{"formula": "tetragonal elemental iron", "sg": "I4/mmm", "case": "(001)-plane biaxial strain: +1.6%", "experimental value": "unstrained Fe (Im-3m): volume 11.77 Å³/atom (300 K, diffraction)", "xc": "r²SCAN", "cell volume per atom [Å³ per atom]": 12}
{"formula": "yavapaiite-type BaSnP₂O₈", "case": "-4.5% strain applied along the [010] axis", "experimental value": "unstrained BaSnP2O8 (C2/m): volume 14.13 Å³/atom (293 K, diffraction)", "xc": "vdW-DF-C09", "cell volume per atom [Å³ per atom]": 14}
{"formula": "tetragonal PbTiO₂Se", "sg": "P4mm", "xc": "GGA-PBEsol", "cell volume per atom [Å³ per atom]": 17}
{"formula": "orthorhombic WPN₃", "sg": "Amm2", "xc": "GGA-PBEsol", "cell volume per atom [Å³ per atom]": 13}
{"formula": "Ti3Nb3Al2C4", "sg": "P3m1", "xc": "GGA-PBEsol", "cell volume per atom [Å³ per atom]": 13}
{"formula": "rock-salt ZnO", "sg": "Fm-3m", "case": "-0.5% biaxial strain in the (001) plane", "experimental value": "unstrained ZnO (P63mc): volume 11.80 Å³/atom (diffraction)", "xc": "DFT-LDA", "cell volume per atom [Å³ per atom]": 9}
{"formula": "FeO", "sg": "Fm-3m", "case": "started as rocksalt", "experimental value": "volume 10.12 Å³/atom (298 K, diffraction)", "xc": "CHGNet 0.3.0 (machine-learned potential)", "cell volume per atom [Å³ per atom]": 11}
{"formula": "orthorhombic Si₅C₄Ge", "sg": "Imm2", "case": "(001)-plane biaxial strain: -1.5%", "xc": "GGA-PBEsol", "cell volume per atom [Å³ per atom]": 12}
{"formula": "cubic palladium monosilicide", "sg": "P2₁3", "experimental value": "PdSi (Pnma): volume 14.65 Å³/atom (diffraction)", "xc": "GGA-PBE", "cell volume per atom [Å³ per atom]": 15}
{"formula": "NaLuAl4", "sg": "Pm", "xc": "PET-MAD-S 1.6 (machine-learned potential)", "remark": "doubtful: it relaxed to a cell whose proportions differ from the given one's by over 8%", "cell volume per atom [Å³ per atom]": 20}
{"formula": "monoclinic Na₂CdSnSe₄", "sg": "C2/m", "xc": "DFT-LDA", "cell volume per atom [Å³ per atom]": 23}
{"formula": "tetragonal CsKSn₂Cl₆", "sg": "P4/mmm", "xc": "GGA-PBEsol", "cell volume per atom [Å³ per atom]": 33}
{"formula": "orthorhombic RuNiGe₂", "sg": "Pmn2₁", "case": "(010)-plane biaxial strain: -1%", "xc": "GGA-PBEsol", "cell volume per atom [Å³ per atom]": 14}
{"formula": "high cristobalite (silicon(IV) oxide)", "case": "+3.6% strain applied along the [001] axis", "experimental value": "unstrained SiO2 (Fd-3m): volume 15.04 Å³/atom (diffraction)", "xc": "Vashishta (force field)", "cell volume per atom [Å³ per atom]": 17}
{"formula": "tetragonal Hf₂NbTiO₈", "sg": "P4̄2m", "case": "+0.8% strain applied along the [001] axis", "xc": "GGA-PBE", "cell volume per atom [Å³ per atom]": 11}
{"formula": "monoclinic ZrTiTa₂Ir₄Si₄", "sg": "Pm", "case": "(001)-plane biaxial strain: -1%", "xc": "PET-OMAD-S (machine-learned potential)", "cell volume per atom [Å³ per atom]": 15}